First-principles data

[Boltzmann equation in the hybrid HSE06] Li2BaGeSe4 (I-42m): share of the lattice thermal conductivity that is tunnelling between modes at 300 K by the Boltzmann equation in HSE06 = 5.53 %, ratio of the best direction's lattice thermal conductivity to the worst's at 300 K by the Boltzmann equation in HSE06 = 1.20, lattice thermal conductivity in its worst direction at 300 K by the Boltzmann equation in HSE06 = 1.83 W/(m K), mean width of the phonons, as a share of their frequency, at 300 K by the Boltzmann equation in HSE06 = 2.61 %, mean lattice thermal conductivity in HSE06 at 300 K = 2.07 W/(m K)
[an index that was given by hand] MgZrBi (P4/nmm), gap: HSE06 (remark: with an index that was given by hand): mask's difference in best focus between two pitches = 13.0 nm, thickness for an optical density of 3 at 193 nm = 60 nm, contrast of the mask's dense lines = 93.4 %, film's refractive index n at 193 nm = 1.05, film's extinction coefficient k at 193 nm = 1.89
[r2SCAN meta-GGA] Sr8Bi4OF2 (I4/mmm), (001) surface: surface energy = 0.4 J/m2
[Boltzmann equation in r2SCAN] CdZnS2 (P-4m2): share of the lattice thermal conductivity that is tunnelling between modes at 300 K by the Boltzmann equation in r2SCAN = 0.44 %, ratio of the best direction's lattice thermal conductivity to the worst's at 300 K by the Boltzmann equation in r2SCAN = 1.09, lattice thermal conductivity in its worst direction at 300 K by the Boltzmann equation in r2SCAN = 13.16 W/(m K), mean width of the phonons, as a share of their frequency, at 300 K by the Boltzmann equation in r2SCAN = 1.11 %, mean lattice thermal conductivity at 300 K by the Boltzmann equation in r2SCAN = 13.94 W/(m K), mean lattice thermal conductivity in r2SCAN at 300 K in grains of 20 nm = 2.97 W/(m K)
[HSE06, of the electrons alone, at long wavelengths] alpha-bismuth triborate: birefringence = 0.155, refractive index = 1.755; vs expt.: refractive index = 1.757 (single crystal, at 1064 nm, least principal value, 298 K)
[Boltzmann equation in r2SCAN] Na3LiWO5 (P-1): share of the lattice thermal conductivity that is tunnelling between modes at 300 K by the Boltzmann equation in r2SCAN = 18.26 %, ratio of the lattice thermal conductivity in r2SCAN at 300 K in the best direction to that in the worst = 1.48, lattice thermal conductivity in r2SCAN at 300 K in the worst direction = 2.01 W/(m K), mean width of the phonons, as a share of their frequency, in r2SCAN at 300 K = 3.6 %, mean lattice thermal conductivity at 300 K by the Boltzmann equation in r2SCAN = 2.54 W/(m K)
[HSE06 hybrid DFT] lithium calcium germanate (I-42m): lattice thermal conductivity along a at 300 K by the Boltzmann equation in HSE06 = 7.19 W/(m K), lattice thermal conductivity along b at 300 K by the Boltzmann equation in HSE06 = 7.19 W/(m K), lattice thermal conductivity along c at 300 K by the Boltzmann equation in HSE06 = 4.70 W/(m K), free path beyond which half of the heat is carried at 300 K by the Boltzmann equation in HSE06 = 19.8 nm, mean lattice thermal conductivity with one isotope of each element at 300 K by the Boltzmann equation in HSE06 = 6.46 W/(m K), share of the heat-carrying phonons' scattering that is by four-phonon collisions at 300 K by the Boltzmann equation in HSE06 = 14.9 %
[r2SCAN+rVV10] CuHg2BSe4 (I-4): shear modulus = 24 GPa, Young's modulus = 65 GPa
[HSE06 hybrid DFT] AgBSe2 (I-42d): computed least direct gap = 2.62 eV, computed band gap with spin-orbit coupling = 2.58 eV
[r2SCAN meta-GGA] Tm2Ni2Sn (P4/mbm): root-mean-square Fermi velocity = 4.88 10⁵ m/s
[r2SCAN, with HSE06's ε∞] CdMn2SnO6 (R3): highest vibration at Γ, with the longitudinal shift = 610 cm⁻¹, static birefringence = 0.0753
[r2SCAN meta-GGA] ZnMnCr4S8 (F-43m): volume = 18 Å³/atom
[r2SCAN meta-GGA] ScNi6Ge6 (P6/mmm): density = 8.04 g/cm³, energy above competing phases = 41 meV/atom, cohesive energy = 4.61 eV/atom, states at Fermi level = 0.30 per eV per atom; vs expt.: density = 7.72 g/cm³
[HSE06 hybrid DFT] calcium zinc oxysulfide (P63mc): formation energy = -2.0 eV/atom
[HSEsol] zinc-blende InAs (F-43m): computed least direct gap = 0.42 eV, computed band gap with spin-orbit coupling = 0.29 eV, density = 5.70 g/cm³, energy above competing phases = -267 meV/atom; vs expt.: band gap = 0.42 eV (at 2 K, by photoluminescence, on a single crystal), band gap = 0.36 eV (zinc blende), density = 5.667 g/cm³ (zincblende)
[r2SCAN+U] ZnCrF5 (C2/c): volume = 12 Å³/atom
[r2SCAN meta-GGA] MoCu4Si3 (P4/mmm): density = 6.81 g/cm³, energy above competing phases = 301 meV/atom, cohesive energy = 4.33 eV/atom, states at Fermi level = 0.35 per eV per atom
[HSE06 hybrid DFT] BaGa2Te2Se2 (Cccm): computed least direct gap = 1.95 eV, density = 4.95 g/cm³, energy above competing phases = 14 meV/atom
[r2SCAN meta-GGA] W (Im-3m): density = 19.22 g/cm³, energy above competing phases = -3 meV/atom, cohesive energy = 7.99 eV/atom, states at Fermi level = 0.37 per eV per atom; vs expt.: density = 19.4 g/cm³ (bcc, 293 K), cohesive energy = 8.803 eV per atom (atomisation enthalpy)
[r2SCAN meta-GGA] Sc3GeN2 (P63/mmc): density = 4.66 g/cm³, energy above competing phases = 47 meV/atom, cohesive energy = 5.95 eV/atom, states at Fermi level = 0.18 per eV per atom
[r2SCAN+U, at 300 K with vibrations] BaMn2O4 (Pbcn): volume at 300 K with vibrations by r2SCAN+U = 14.45 Å³ per atom
[DFT (PBEsol)] NbCu2 (P6/mmm): phonon-limited resistivity at 300 K = 9 μΩ cm
[r2SCAN+U] MnGa(BO3)2 (P-1): shear modulus = 98 GPa, Young's modulus = 250 GPa
[r2SCAN meta-GGA] AuAlSiO4 (R3c): largest coupling of a longitudinal thickness vibration = 2.7 %, largest longitudinal piezoelectric strain coefficient = 5.5 pC/N, largest longitudinal piezoelectric stress coefficient = 0.41 C/m², largest transverse coefficient e31,f of a clamped film = 0.34 C/m², largest longitudinal piezoelectric voltage coefficient = 111.4 mV m/N, largest harvesting figure e31,f²/ε = 2.7 GPa